First-principles data

compound; symmetry; system; functional; remark; work function [eV]; expt.
LiPd2Sb (110) surface; Fm-3m; 9.0 Å thin film; r²SCAN; -; 4.21; -
BiSbTe3; -; Cd substituting for Bi in a sheet, 1 in 4; GGA-PBEsol; doubtful; 5.25; -
Ti3CN2 (010) surface; Immm; 4.2 Å thin film; LDA; -; 3.32; -
NbSSe; P63mc; sheet, 2 layers; LDA; doubtful; 5.91; -
VSn2PtS8; P2; isolated sheet, layer number N = 1; PBE+D3(BJ); doubtful: the cell's symmetry or starting geometry may have kept it from a lower structure; 5.99; -
WTeSe; -; sheet; GGA-PBE; doubtful; 4.43; -
δ-WN (11-20) surface; -; 5.7 Å thin film; GGA-PBE; -; 4.46; WN (phase not stated): work function 5 eV
BaSrMg2; -; (010) film, about 8 Å thick (on the ordered crystal's own axes), with La for the outermost Ba; GGA-PBEsol; -; 2.55; -
AgSn2; Fm-3m; (111) surface, 3.9 Å film; GGA-PBE; -; 4.18; -
Pb3SiC2; -; neutral silicon on the lead site (next to 1 Si) in a sheet, 24-atom supercell; GGA-PBE; doubtful; 4.55; -
TiVSi4 (010) surface; P2_1/m; 7.1 Å thin film; r²SCAN; -; 4.58; -
Cs2PdPt2Se4; Fmmm; (110) surface, 11.4 Å film; rev-vdW-DF2; -; 4.14; -
Ti2VC2N; I4mm; (110) surface, 6.3 Å film; GGA-PBEsol; -; 3.67; -
Be2MnCo (110) surface; Fm-3m; 7.4 Å thin film; GGA-PBE; -; 4.84; -
ordered Ga0.5Al0.5 (010) surface; Cm; 7.4 Å thin film; GGA-PBEsol; -; 4.18; -
LaIrGe3 (100) surface; I4mm; 4.5 Å thin film; r²SCAN; -; 4.32; -
NiZnAl4; I422; (100) surface, 15.1 Å film; GGA-PBEsol; -; 4.33; -
Bi-I (10-11) surface; -; 7.6 Å thin film; WC; doubtful; 4.33; Bi (R-3m): work function 4.22 eV (relatively uncertain value, photoemission)
NbO2; -; isolated sheet; GGA-PBEsol; -; 7.11; -
NbP; P-6m2; (11-20) surface, 10.0 Å film; GGA-PBEsol; -; 3.94; -
Ag2CuAl2; -; (001) slab, t_film ≈ 9 Å, surface ∥ parent {110}_tet, Pt replacing the outermost Ag; optB88-vdW; -; 4.77; -
face-centered cubic Pd (111) surface; -; 13.4 Å thin film; LDA; -; 5.69; work function 5.44 eV ((111) face)
Th2Cu (101) surface; I4/mcm; 11.1 Å thin film; r2SCAN+D3(BJ); -; 3.15; -
NbZrN2 (11-20) surface; P-6m2; 7.6 Å thin film; r²SCAN; -; 3.93; -